DFT results

| formula | symmetry | case | functional | remark | result | expt. |
|---|---|---|---|---|---|---|
| rock salt GaN with Sc on 4.17% of the cation sites | - | stress-free, one quasi-random Ga46Sc2N48 cell | LDA | - | lattice parameter a 4.195 angstrom | - |
| Hf0.5Zr0.5O2 (Pca2₁) doped with Si at 3.12% of the cation sublattice | - | zero external stress, random alloy modelled by one Zr16Hf15SiO64 SQS | r²SCAN | not checked against measurements | lattice parameter a 5.259 angstrom; lattice parameter b 5.034 angstrom; cell parameter c 5.077 angstrom | - |
| gamma-TiCu | P4/nmm | - | RPBE | - | lattice parameter a 3.1539 angstrom; cell parameter along the c axis 5.9845 angstrom | a = 3.108, c = 5.887 Å (diffraction) |
| wurtzite ZnO with 4.17% Na and 4.17% Sc on the cation sublattice | - | zero external stress, random alloy modelled by one Zn44Na2Sc2O48 SQS | GGA-PBEsol | not checked against measurements | lattice parameter a 3.254 angstrom; cell parameter c 5.219 angstrom | - |
| perovskite SrTiO3 with 1 La for Sr and 1 Al for Ti in 4 formula units | - | lowest arrangement found, (001) film clamped to the lattice of SrRuO3, space group P1, pseudocubic axes a ≤ b | GGA-PBEsol | not checked against measurements; for one orientation of the dopants | lattice parameter a 3.900 angstrom; b 3.900 angstrom; unit-cell edge length c 3.840 angstrom; formula unit volume V_fu 58.40 Å^3; avg. ∠M–X–M (X = anion linking MX₆ octahedra) 168.8 degrees; maximum deviation of the cell angles from 90° 0.2 degrees | - |
| zb-Ga0.75Sc0.25N:Gd with Gd on 2.08% of cation sites | - | zero external stress, random alloy modelled by one Ga35Sc12GdN48 SQS | GGA-PBEsol | not checked against measurements | lattice parameter a 4.602 angstrom | - |
| wurtzite GaN doped with 8.33% Sc on the cation sites | - | film orientation (0001), +1% biaxial strain, Ga44Sc4N48 simulation cell, one quasi-random structure | GGA-PBEsol | not checked against measurements | lattice parameter a 3.242 angstrom; cell parameter c 5.165 angstrom | - |
| polar orthorhombic (Pca21) HfO2 with Sc on 12.5% of the cation sites and Ta on 12.5% of the cation sites | - | stress-free, one quasi-random Hf24Sc4Ta4O64 cell | LDA | not checked against measurements | lattice parameter a 5.163 angstrom; lattice parameter b 4.952 angstrom; cell parameter c 4.979 angstrom | - |
| disordered fcc Ag0.75Zn0.25 alloy | - | - | r²SCAN | - | lattice parameter a 4.041 angstrom; average Ag-Ag nearest-neighbor distance 2.883 angstrom; average Ag-Zn bond length 2.821 angstrom; average Zn-Zn nearest-neighbor distance 2.869 angstrom | - |
| wurtzite GaN doped with 8.33% Sb on the cation sites | - | zero external stress, random alloy modelled by one Ga44Sb4N48 SQS | HSE | not checked against measurements | lattice parameter a 3.225 angstrom; cell parameter c 5.241 angstrom | - |
| zb-Al0.67Sc0.33N:Y with Y on 4.17% of cation sites | - | zero external stress, random alloy modelled by one Al30Sc16Y2N48 SQS | GGA-PBEsol | not checked against measurements | lattice parameter a 4.567 angstrom | - |
| wurtzite Al0.75Sc0.25N doped with 8.33% B on the cation sites | - | film orientation (0001), 0% biaxial strain, Al32Sc12B4N48 simulation cell, one quasi-random structure | LDA | not checked against measurements | lattice parameter a 3.186 angstrom; cell parameter c 4.902 angstrom | - |
| polar orthorhombic (Pca21) ZrO2 with Ga on 6.25% of the cation sites and compensating vacancies on 1.56% of the O sites | - | film orientation (001), -3% biaxial strain, Zr30Ga2O63 simulation cell, one quasi-random structure | LDA | not checked against measurements | lattice parameter a 5.041 angstrom; lattice parameter b 4.857 angstrom; cell parameter c 5.135 angstrom | - |
| wurtzite AlN with 8.33% Be and 8.33% Ge on the cation sublattice | - | zero external stress, random alloy modelled by one Al40Be4Ge4N48 SQS | GGA-PBEsol | not checked against measurements | lattice parameter a 3.095 angstrom; cell parameter c 4.960 angstrom | - |
| rock salt ZnO with Li on 8.33% of the cation sites and In on 8.33% of the cation sites | - | stress-free, one quasi-random Zn40Li4In4O48 cell | LDA | not checked against measurements | lattice parameter a 4.239 angstrom | - |
| layered hexagonal (held flat) GaN with Gd on 8.33% of the cation sites | - | clamped to the wurtzite phase's (0001) plane at -2% biaxial strain, one quasi-random Ga44Gd4N48 cell | GGA-PBEsol | not checked against measurements | lattice parameter a 3.174 angstrom; cell parameter c 5.668 angstrom | - |
| GaAs | F-43m, cubic | - | r²SCAN | - | lattice parameter a 5.670 angstrom | a = 5.653 Å (300 K, bulk) |
| wurtzite AlN with La on 16.7% of the cation sites, with the dopants filling whole columns along c | - | stress-free, Al40La8N48 cell | r²SCAN | not checked against measurements | lattice parameter a 3.249 angstrom; cell parameter c 5.194 angstrom | - |
| layered hexagonal (held flat) Al0.75Sc0.25N with Y on 8.33% of the cation sites | - | clamped to the wurtzite phase's (0001) plane at +2% biaxial strain, one quasi-random Al32Sc12Y4N48 cell | r²SCAN+rVV10 | not checked against measurements | lattice parameter a 3.349 angstrom; cell parameter c 4.470 angstrom | - |
| wurtzite GaN doped with 33.3% Gd on the cation sites | - | film orientation (0001), 0% biaxial strain, Ga32Gd16N48 simulation cell, one quasi-random structure | r²SCAN+rVV10 | not checked against measurements | lattice parameter a 3.404 angstrom; cell parameter c 5.354 angstrom | - |
| wurtzite GaN doped with 33.3% La on the cation sites | - | film orientation (0001), 0% biaxial strain, Ga32La16N48 simulation cell, one quasi-random structure | r²SCAN | not checked against measurements | lattice parameter a 3.445 angstrom; cell parameter c 5.532 angstrom | - |
| SrPd4B | Pnma, orthorhombic | c > a > b | r²SCAN | - | lattice parameter a 6.088 angstrom; b 5.531 angstrom; cell parameter along the c axis 11.906 angstrom | - |
| zb-Al0.67Sc0.33N with 6.25% of the cations replaced by Be and 2.08% of the N sites left vacant for charge compensation | - | zero external stress, random alloy modelled by one Al29Sc16Be3N47 SQS | r²SCAN | not checked against measurements | lattice parameter a 4.515 angstrom | - |
| wurtzite AlN with Cr on 4.17% of the cation sites | - | stress-free, one quasi-random Al46Cr2N48 cell | r²SCAN+rVV10 | not checked against measurements | lattice parameter a 3.115 angstrom; cell parameter c 4.964 angstrom | - |
| perovskite SrTiO3 with 1 Sc for Ti and 1 F for O in 4 formula units | - | lowest arrangement found, stress-free, space group P1, pseudocubic axes a ≤ b ≤ c | GGA-PBEsol | not checked against measurements | lattice parameter a 3.890 angstrom; b 3.947 angstrom; unit-cell edge length c 3.962 angstrom; formula unit volume V_fu 60.85 Å^3; avg. ∠M–X–M (X = anion linking MX₆ octahedra) 166.8 degrees; maximum deviation of the cell angles from 90° 0.1 degrees | - |
| rock salt AlN with Zn on 12.5% of the cation sites and Ti on 12.5% of the cation sites | - | stress-free, one quasi-random Al36Zn6Ti6N48 cell | r²SCAN | not checked against measurements | lattice parameter a 4.108 angstrom | - |
| wurtzite AlN with Ca on 8.33% of the cation sites and Hf on 8.33% of the cation sites | - | (0001) film at +3% biaxial strain, one quasi-random Al40Ca4Hf4N48 cell | r²SCAN+rVV10 | not checked against measurements | lattice parameter a 3.299 angstrom; cell parameter c 4.911 angstrom | - |
| TiO2 in its anatase form | - | (100) film at -1% biaxial strain, space group Imma, the ideal anatase cell's axes | LDA | not checked against measurements | lattice parameter a 3.773 angstrom; b 3.705 angstrom; unit-cell edge length c 9.367 angstrom; formula unit volume V_fu 32.73 Å^3 | - |
| wurtzite Al0.75Sc0.25N doped with 16.7% Y on the cation sites | - | film orientation (0001), +2% biaxial strain, Al28Sc12Y8N48 simulation cell, one quasi-random structure | LDA | not checked against measurements | lattice parameter a 3.401 angstrom; cell parameter c 4.811 angstrom | - |
| polar orthorhombic (Pca21) ZrO2 with Ca on 3.12% of the cation sites and compensating vacancies on 1.56% of the O sites | - | film orientation (001), -2% biaxial strain, Zr31CaO63 simulation cell, one quasi-random structure | r²SCAN+rVV10 | not checked against measurements | lattice parameter a 5.167 angstrom; lattice parameter b 4.963 angstrom; cell parameter c 5.173 angstrom | - |
| polar orthorhombic (Pca21) ZrO2 with Zn on 3.12% of the cation sites and compensating vacancies on 1.56% of the O sites | - | film orientation (111), 0% biaxial strain, Zr31ZnO63 simulation cell, one quasi-random structure | GGA-PBEsol | not checked against measurements | lattice parameter a 5.257 angstrom; lattice parameter b 5.051 angstrom; cell parameter c 5.080 angstrom | - |
| wurtzite AlN with 25% Zn and 25% Ti on the cation sublattice | - | zero external stress, random alloy modelled by one Al24Zn12Ti12N48 SQS | r²SCAN+rVV10 | not checked against measurements | lattice parameter a 3.191 angstrom; cell parameter c 5.061 angstrom | - |